First-principles data

Experimentally, the (110) surface of ZnTe (F-43m) has an ionisation energy of 5.75 eV ((110) face).
Task: estimate the HSE06@PBE result for the (110) ZnTe surface (10.6 Å thick).
Answer: VBM depth below vacuum 5.56 eV